Simulation summary

Hg2Zn4S3Se3 in P3m1, No. 156, +1% [0001] uniaxial strain by PBEsol → lowest q = 0 optical phonon frequency ν_opt (minus sign if imaginary) 22.22 cm⁻¹
SrCoO6I in P312, No. 149 by HSE06 → formation energy -1.33 eV per atom
Mg5Sc3 in I4/mmm, No. 139 by PBEsol → lowest q = 0 optical phonon frequency ν_opt (minus sign if imaginary) 123.5 cm⁻¹, 300 K lattice-scattering resistivity in the basal plane 40.29 μΩ-cm, c-axis resistivity due to electron-phonon scattering at 300 K 27.36 μΩ-cm, electron-phonon coupling strength λ 0.270, electron mean free path λ (300 K) 5.719 nm
ordered AgAlSe1.5S0.5 in C2, No. 5 by PBEsol → me* 0.14 m_e
MgBe5S2Te4 in P3m1, No. 156, +3% [0001] uniaxial strain by r2SCAN → volume per atom 21.8 Å^3/atom
SrCa4CdSe6 in C2/m, No. 12 by PBEsol → polycrystalline shear wave velocity 2.588 km/s, Debye temperature ΘD from the average sound velocity 290.7 K
HfCuAl2 in P4/mmm, No. 123 by PBEsol (remark: without LO-TO splitting) → highest-frequency Γ mode without LO–TO splitting 349 cm⁻¹
V3Ni in Pm-3n, No. 223 by PET-OMat-S (machine-learned potential) → volume per atom 12.7 Å^3/atom
LiYS2 in I4_1/amd, No. 141, +1.6% (001) biaxial strain by LDA → volume per atom 19.7 Å^3/atom
DyV2O6 in P-31m by HSE06 → magnetic moment per atom 0.44 μB/atom
CuAlSTe in Cc, No. 9 by SevenNet-0 (machine-learned potential) → formation energy -0.55 eV per atom
BiInS3 in P2_1/m, No. 11, +1.6% (010) biaxial strain, out-of-plane dimension fixed by DD-RSH-CAM → calculated minimum direct band gap 2.407 eV [observed: BiInS3 (Pnma): band gap = 1.3 eV (film, 500 nm, optical absorption)]
LuRh3B2 in P6/mmm, No. 191 by r2SCAN → DOS near EF (about ±0.2 eV) 0.366 states/eV per atom, intraband plasma frequency ωp (isotropic average) 4.959 eV, ab-plane unscreened plasma frequency 2.750 eV, free-carrier plasma energy in the c direction 7.659 eV, orientationally averaged ρλ figure of merit 12.61 10⁻¹⁶ Ω m², bulk resistivity × MFP, basal plane 32.77 10⁻¹⁶ Ω m²
BaPbZr2O6 in Imm2 by HSE06 → calculated band gap 4.75 eV
Sc2InGaO6 in P-3m1, -3% uniaxial strain along [0001] by r2SCAN → lowest q = 0 optical phonon frequency ν_opt (minus sign if imaginary) 67.98 cm⁻¹
Fe3Ge in Pm-3m, No. 221 by PBEsol → volume per atom 11.5 Å^3/atom [observed: Fe3Ge (P63/mmc): volume = 12.21 Å³/atom (diffraction)]
ordered ZnSe0.8Te0.2 in R3m, No. 160 by HSE06 → calculated minimum direct band gap 1.466 eV
Ga2AsTe in R-3m by r2SCAN → formation energy -0.15 eV per atom
SbO2At in Cmcm, No. 63, +2% (001) biaxial strain by r2SCAN+D3(BJ) → lattice constant a 3.904 Å, b-axis length 21.55 Å, unit-cell parameter c 3.954 Å, volumetric mass density 7.265 g cm⁻³, mean nearest-neighbour (NN) spacing 2.315 Å, shortest Sb nearest-neighbour distance 1.974 Å
MgRhSi in P-62m, No. 189 by optB88-vdW → DOS near EF (about ±0.2 eV) 0.345 states/eV per atom
HfSH2 in R3m, No. 160, fixed HfSeH2 cell by r2SCAN → lowest q = 0 optical phonon frequency ν_opt (minus sign if imaginary) 225.2 cm⁻¹
Ta3Nb3As3Sb2P in C2, No. 5 by PBEsol → volume per atom 18.0 Å^3/atom
Ni2As in Fm-3m by r2SCAN → calculated band gap 0.00 eV
CoB in Pnma, +0.8% biaxial strain in the (001) plane by r2SCAN → DOS near EF (about ±0.2 eV) 0.214 states/eV per atom, E_strain 1.641 meV atom⁻¹, average in-plane stress (tensile positive) 4.082 GPa
bcc molybdenum, +1.5% [001] uniaxial strain by LAK → DOS near EF (about ±0.2 eV) 0.545 states/eV per atom, mean carrier speed at the Fermi energy 8.072 10⁵ m/s, intraband plasma frequency ωp (isotropic average) 7.985 eV, ab-plane unscreened plasma frequency 8.001 eV, free-carrier plasma energy in the c direction 7.952 eV, orientationally averaged ρλ figure of merit 7.009 10⁻¹⁶ Ω m² [observed: Mo (Im-3m): product of resistivity and mean free path = 7.7 10⁻¹⁶ Ω m² (film, 295 K, by Fuchs' model, Fuchs-Sondheimer fit of resistivity against thickness); unstrained Mo (Im-3m): plasma energy = 7.2 eV (295 K, Drude fit), plasma energy = 7.5 eV]
ordered Cd0.5Mg0.5Se0.25S0.75 in C2, No. 5 by PBEsol → lowest q = 0 optical phonon frequency ν_opt (minus sign if imaginary) 59.82 cm⁻¹, mean electronic dielectric constant ε∞ 5.255, zero-frequency electronic refractive index (directional average) 2.292
PdNiSi2 in Pmm2 by PBEsol → formation energy -0.53 eV per atom
B5P4Sb in Imm2 by PBEsol → bulk elastic modulus 153 GPa
Cd6S3SeTe2 in P3m1, No. 156 by GW (G0W0@r2SCAN) → calculated band gap 0.77 eV
HfSSe in P3m1, No. 156, at 8 GPa by r2SCAN+D3(BJ) → volume per atom 20.5 Å^3/atom
CoAl2 in Fm-3m, No. 225 by SevenNet-l3i5 (machine-learned potential) → formation energy -0.34 eV per atom
Ti4NiPd in Cmmm, No. 65, fixed Ti4PdAu cell by PBEsol → lowest q = 0 optical phonon frequency ν_opt (minus sign if imaginary) -47.75 cm⁻¹